DFT results

Au3Ni4 (space group C2/m), no spin by DFT (r2SCAN) -> DOS near E_F (about ±0.4 eV) 1.821 states/eV per atom, total energy relative to the FM-initialised calculation 64.22 meV per Ni atom
PtZrSe3Te (space group Pm) by r²SCAN+rVV10 -> min. Pt–1NN distance 2.531 Å, first-shell Pt bond distance (max.) 2.697 Å
Ti2TaC2 (space group P63/mmc) by DFT (PBEsol) -> calculated band gap 0.00 eV
In5NSb4 (space group Cmmm) by DFT (r2SCAN) -> calculated band gap 0.00 eV
CaSr2B2Se6 (space group C2/m) by r²SCAN0 -> calculated direct gap E_g,dir 3.392 eV
ordered SnS0.75Se0.25 (space group Amm2), at 6 GPa by vdW-DF3-opt2 -> calculated band gap 0.00 eV; vs observed: SnS0.75Se0.25 (alloy, orthorhombic, Pnma): smallest direct gap = 1.2 eV (film, UV-Vis transmission)
L10 FeNi (space group P4/mmm), +4.5% shear strain between [001] and [110] by DFT (r2SCAN) -> magnetization M 1.76 μ_B/atom; vs observed: unstrained Fe0.5Ni0.5 (alloy, Fm-3m): saturation moment per atom = 1.56 μB (single crystal, 300 K, disordered, volume magnetization)
MgNi2 (space group Fd-3m) by PBEsol+DMFT -> largest local d moment surviving at long times in the paramagnet 0.129 μ_B, largest instantaneous d-electron local moment 0.964 μ_B, quasi-particle mass in units of the bare band mass 1.625
Ti3HfC2N2 (space group Pmmm), +1% biaxial strain in the (001) plane, other dimensions held by DFT (r2SCAN) -> ⟨d_NN⟩ 2.169 Å, min. C–1NN distance 2.167 Å, first-shell C bond distance (max.) 2.244 Å
C13H16Ru (space group P212121) by rVV10 -> mean atomic volume 8.4 Å³/atom; vs observed: volume = 8.90 Å³/atom (150 K, diffraction)
niobium(IV) sulfide (space group R3m) by GFN1-xTB (tight binding) (remark: doubtful: it relaxed to a cell whose proportions differ from the given one's by over 8%) -> mean atomic volume 15.5 Å³/atom
ZnFeMn2C (space group P4/mmm) by SCAN (remark: doubtful) -> E_form -0.06 eV/atom
PoAsBr (space group P3m1) by CAM-B3LYP -> calculated band gap 2.49 eV
InZnSbSe (space group R3m) by DFT (PBEsol) -> E_form -0.24 eV/atom
Ru5Ti3 (space group Cmmm) by MACE-MPA-0 (machine-learned potential) -> K_0 246 GPa
scheelite hafnium germanate by r²SCAN+rVV10 -> 50th-percentile optical transition energy 10.11 eV
FeNaRb2Br6 (space group Fm-3m), on the lattice of Cs2NaFeBr6 by mBEEF -> maximum site-projected spin moment 3.956 μ_B
ZrHf2Pb2O8 (space group C2/m) by DFT (r2SCAN) -> E_form -3.00 eV/atom
CuMn4C2As (space group P-6m2) by DFT (r2SCAN) -> second-order elastic constant C13 85.35 GPa, second-order elastic constant C33 171.9 GPa, second-order elastic constant C44 69.00 GPa, maximum site-projected spin moment 2.662 μ_B, isotropic Poisson ratio (VRH) 0.289, longitudinal wave velocity of the polycrystalline aggregate 5.640 km s⁻¹
Ir3Pd3PtFe (space group Pmm2), on the lattice of FePtPd3Ni3 by DFT (r2SCAN) -> DOS near E_F (about ±0.2 eV) 0.847 states/eV per atom, spin polarization P close to the Fermi level -1.74 %, maximum site-projected spin moment 3.188 μ_B
wolfram (space group Im-3m), -0.5% uniaxial strain along [110] by DFT (PBEsol) -> DOS near E_F (about ±0.2 eV) 0.460 states/eV per atom, mean Fermi velocity ⟨v_F⟩ 8.074 10⁵ m/s, strain energy 0.619 meV atom⁻¹, uniaxial stress (tension positive) -2.141 GPa
Ca2FeIr4Ge3 (space group P-4m2) by DFT (PBEsol) -> mean atomic volume 17.4 Å³/atom
TiScCaBaO6 (space group F-43m) by DFT (PBEsol) -> lowest ω_opt(Γ) (< 0 if imaginary) -133.0 cm^-1
HfV3CN3 (space group P4/mmm) by DFT (r2SCAN) -> magnetization M 0.52 μ_B/atom
murchisite (Cr5S6) (space group P-31c) by SevenNet-l3i5 (machine-learned potential) (remark: not the ground state) -> E_form -0.64 eV/atom
B2AsSb (space group Aem2) by BEEF-vdW -> calculated direct gap E_g,dir 1.000 eV
HgNaSe (space group C2/m), +2% uniaxial strain along [001] by B3PW91 -> calculated direct gap E_g,dir 2.353 eV
ScIn3O6 (space group R-3), +5.4% shear strain between [11-20] and [0001] by MN12-SX -> calculated direct gap E_g,dir 2.918 eV
NiRuIrMgC (space group Pmmm) by OFR2 -> DOS near E_F (about ±0.2 eV) 0.821 states/eV per atom
Ni2PdLu3 (space group P4/mmm) by DFT (PBEsol) -> DOS near E_F (about ±0.2 eV) 0.567 states/eV per atom
GaZr3C (space group Pm-3m) by MS-B86bl -> mean atomic volume 18.3 Å³/atom
ScPtCuZn (space group F-43m) by PET-OMat-S (machine-learned potential) -> lowest ω_opt(Γ) (< 0 if imaginary) 85.82 cm^-1